Calculated properties

formula & symmetry & system & experiment & functional & remark & volume [Å^3/atom] \\
\hline
BAlAsSb & R3m & - & - & SevenNet-l3i5 (machine-learned potential) & - & 21.2 \\
lanthanum neodymium zirconium oxide (LaNd$_3$Zr$_4$O$_{14}$) & R-3m, no. 166 & (11-20) biaxial strain, ε = -1.5% & - & CHGNet 0.3.0 (machine-learned potential) & - & 14.2 \\
ordered Al$_{0.5}$In$_{0.5}$CuO$_2$ & P-3m1, no. 164 & (0001) biaxial strain, ε = -1.6% & - & MACE-MPA-0+D3(BJ) (machine-learned potential) & - & 11.7 \\
Ca-In compound CaIn$_2$ & P6$_3$/mmc, no. 194 & (0001) biaxial strain, ε = -2.4% & - & MACE-MPA-0 (machine-learned potential) & - & 26.4 \\
hafnium tantalum niobium nitride (HfTa$_2$Nb$_4$N$_7$) & Cm, no. 8 & (001) biaxial strain, ε = +0.5% & - & PET-MAD-S 1.6 (machine-learned potential) & - & 11.0 \\
ordered Zr$_{0.5}$Ti$_{0.5}$O$_2$ & Cmmm, no. 65 & uniaxial [001] strain of +1.5% & - & LDA & - & 11.3 \\
vanadium carbide (VC) & P6$_3$/mmc, no. 194 & - & VC (Fm-3m): volume = 9.14 Å³/atom (diffraction) & LAK & - & 10.8 \\
gray tin (Sn) & - & - & volume = 34.19 Å³/atom (diffraction) & GFN1-xTB (tight binding) & - & 34.4 \\
delafossite PdCoO2 & R-3m & -1.5% uniaxial strain along [1-100] & - & GGA-PBEsol & - & 10.0 \\
Fe4Co3Pd & Im-3m & - & - & PET-OMat-S (machine-learned potential) & - & 12.2 \\
copper aluminum telluride (CuAlTe$_2$) & I-42d, no. 122 & - & - & PET-OMAD-S (machine-learned potential) & - & 27.0 \\
Ti-V-Mn-Ni compound TiVMnNi & P4mm, no. 99 & - & - & PET-OMat-S (machine-learned potential) & - & 12.7 \\
NbNBr & Pmn2$_1$, no. 31 & uniaxial [100] strain of +0.5% & - & r2SCAN+D3(BJ) & - & 21.4 \\
titanium chromium aluminum carbide (TiCrAlC) & P-3m1, no. 164 & - & - & GGA-PBE & - & 12.5 \\
vanadium tungsten nitride (VWN$_2$) & Amm2, no. 38 & uniaxial [001] strain of +3% & - & PET-MAD-S 1.6 (machine-learned potential) & - & 9.5 \\
hafnium niobium nitride (HfNb$_5$N$_6$) & C2/m, no. 12 & uniaxial [100] strain of -1.2% & - & LDA & - & 10.5 \\
sinoite (Si$_2$N$_2$O) & - & - & volume = 11.70 Å³/atom (diffraction) & GGA-PBE & - & 12.2 \\
Ag-Cu-Ti compound AgCu$_2$Ti & F-43m, no. 216 & - & - & revPBE & - & 15.0 \\
half-Heusler TaFeSb & F-43m, no. 216 & - & - & PET-OMat-S (machine-learned potential) & - & 17.6 \\
Ru-Ni-Al compound RuNiAl$_2$ & P4/mmm, no. 123 & (001) biaxial strain, ε = +2% & - & GGA-PBE & - & 13.3 \\
TaMoGeSi3 & Amm2 & - & - & BLYP & - & 15.4 \\
barium palladium zinc arsenide (BaPdZnAs$_2$) & C2/m, no. 12 & (001) biaxial strain, ε = +1.6% & - & GGA-PBE & - & 23.2 \\
GeS & R3m & -3% biaxial strain in the (0001) plane & unstrained GeS (Pnma): volume = 20.54 Å³/atom (diffraction) & rev-vdW-DF2 & - & 20.1 \\
CuO2 & Fd-3m & +2% biaxial strain in the (001) plane & unstrained CuO2 (Fmmm): volume = 18.93 Å³/atom (diffraction) & GGA-PBE & - & 12.0 \\
Bi-Sn compound BiSn & Fm-3m, no. 225 & uniaxial [110] strain of +2% & - & PBE+D3(BJ) & - & 31.4 \\
iridium platinum silicide (IrPtSi$_4$) & R-3m, no. 166 & at 2 gigapascals & - & PET-OMAD-S (machine-learned potential) & - & 15.3 \\
olivine LiCoPO$_4$ & - & uniaxial [010] strain of +3% & unstrained LiCoPO4 (Pnma): volume = 10.12 Å³/atom (298 K, diffraction) & SevenNet-0 (machine-learned potential) & - & 10.3 \\
Ti-Ni-Al compound Ti$_2$NiAl$_5$ & P2, no. 3 & at 4 gigapascals & - & MACE-MPA-0 (machine-learned potential) & - & 14.9 \\
B2 RuAl & Pm-3m, no. 221 & - & volume = 13.39 Å³/atom (diffraction) & GGA-PBEsol & - & 13.2 \\
calcium titanium oxide (CaTiO$_3$) & P4mm, no. 99 & - & CaTiO3 (Pnma): volume = 11.17 Å³/atom (298 K, diffraction) & r2SCAN+rVV10 & doubtful: it relaxed to a cell whose proportions differ from the given one's by over 8% & 11.6 \\
B$_3$Al$_2$P$_3$As$_2$ & Imm2, no. 44 & - & - & PET-MAD-S 1.6 (machine-learned potential) & - & 15.7 \\
ordered Sc$_{0.6}$Ga$_{0.4}$N & C2/m, no. 12 & - & - & MACE-MPA-0+D3(BJ) (machine-learned potential) & - & 10.5 \\